Task: estimate the GGA-PBE result for InAlPAs (Pmm2, #25) (under an applied pressure of 2 GPa).
Answer: calculated smallest valence-to-conduction band gap at the same k-point 1.063 eV

Task: estimate the MACE-MPA-0 (machine-learned potential) result for PdNi7Si8 (Pm) (remark: without LO-TO splitting).
Answer: highest phonon wavenumber at q = 0 (without LO–TO splitting) 386 cm^-1

Q: What does GGA-PBE give for Mn$_3$CoCu$_2$Al$_6$ (P2/m, #10) (under an applied pressure of 4.5 GPa)?
A: The lattice parameter a is 6.975 Å, the unit-cell edge length b is 2.797 Å, the c is 8.385 Å, the density ρ is 5.683 g/cm³, the average nearest-neighbor distance is 2.509 Å and the mean distance between the cobalt site and the 12 closest atoms is 2.591 Å.

Q: What does HSE06@PBE give for Al$_3$GaO$_6$ (R$\bar{3}$, #148) (biaxially strained by +1% in the (0001) plane)?
A: The calculated band gap E$_g$ is 6.42 eV.
Measurements on Al3GaO6 (alloy, R-3c) find a band gap of 7.88 eV (film, XPS energy-loss onset).

Task: estimate the WC result for FeCo9 (P-6m2).
Answer: magnetic moment 1.62 μB per atom

Task: estimate the rSCAN result for rock-salt bismuth monoselenide (under an applied pressure of 3 GPa).
Answer: V/N 27.5 Å³/atom
When BiSe (Fm-3m) at ambient pressure is measured, the volume is 26.87 Å³/atom (diffraction).

Task: estimate the GGA-PBE result for NaBaGaF$_6$ (P312, #149).
Answer: compression modulus 48 GPa

Task: estimate the DFT-LDA result for CrN (P63/mmc) (on the lattice of MoN) (remark: doubtful).
Answer: electronic density of states near the Fermi level (within about 0.2 eV) 0.881 states/eV per atom